Calculated properties

With DFT-PBEsol, we obtain for Nb2O2F3 (space group C2/c) a density of states N(E) averaged over approximately EF ± 0.4 eV of 0.399 states/eV per atom.
With hybrid DFT (HSE06), we obtain for S at the P position (9-fold site) in calcium nickel phosphide (Ca2Ni12P7) (space group P-6) (1 out of 14) a density of states N(E) averaged over approximately EF ± 0.4 eV of 0.361 states/eV per atom.
With optB86b-vdW+U+SOC, we obtain for hafnium titanium vanadium oxide (Hf2TiVO8) (space group Pmmm) a density of states N(E) averaged over approximately EF ± 0.4 eV of 0.229 states/eV per atom, a largest atomic spin magnetic moment of 1.015 μ_B and a maximum magnitude of the site-projected orbital moment of 0.031 μ_B.
With mBEEF, we obtain for Zn at the Ga position in intermetallic Ca6MgGa (space group C2/m) (1 out of 4) a density of states N(E) averaged over approximately EF ± 0.4 eV of 0.764 states/eV per atom.
Calculations on a neutral Se vacancy in NbSiSe (space group P4/nmm) (48 atoms per supercell) with DFT (LDA) yield a density of states N(E) averaged over approximately EF ± 0.4 eV of 0.457 states/eV per atom.
With hybrid DFT (HSE06), we obtain for Se at the Te position (4-fold site) in vanadium silver telluride (V4AgTe8) (space group I-4m2) (1 out of 16) (remark: doubtful: the cells may differ in a second way, such as a distortion that only some of them made, so their differences needn't come from the stated change) a density of states N(E) averaged over approximately EF ± 0.4 eV of 0.287 states/eV per atom, a spin polarisation in the vicinity of the Fermi level of 6.62 %, a cell spin magnetic moment of 14.39 μ_B and a largest atomic spin magnetic moment of 2.107 μ_B.
With DFT (r2SCAN), we obtain for hafnium zirconium germanide (HfZrGe) (space group P-62m) a density of states N(E) averaged over approximately EF ± 0.4 eV of 0.546 states/eV per atom.
With r2SCAN+rVV10, we obtain for manganese platinum phosphide (MnPt5P) (space group P4/mmm) a density of states N(E) averaged over approximately EF ± 0.4 eV of 0.408 states/eV per atom, a spin polarisation in the vicinity of the Fermi level of 21.91 % and a largest atomic spin magnetic moment of 4.273 μ_B. As measured, MnPt5P (P4/mmm) has an ordered moment of 3.051 μB (for Mn, 9 K, powder neutron diffraction).
Calculations on Ni substituting for Ga in SrGaSi (space group P-6m2) (1 in 8) with TASK yield a density of states N(E) averaged over approximately EF ± 0.4 eV of 0.294 states/eV per atom.
Calculations on a neutral Ga-on-Ca antisite defect in intermetallic CaPtGa (space group P-6m2) (36 atoms per supercell) with DFT (r2SCAN) yield a density of states N(E) averaged over approximately EF ± 0.4 eV of 0.505 states/eV per atom.
With rev-vdW-DF2, we obtain for SiSbTe3 (space group Cm) a density of states N(E) averaged over approximately EF ± 0.4 eV of 0.440 states/eV per atom.
With HSE03, we obtain for Pb at the In position in yttrium indium oxide (Y6In2O) (space group Fm-3m) (1 out of 8) a density of states N(E) averaged over approximately EF ± 0.4 eV of 0.845 states/eV per atom.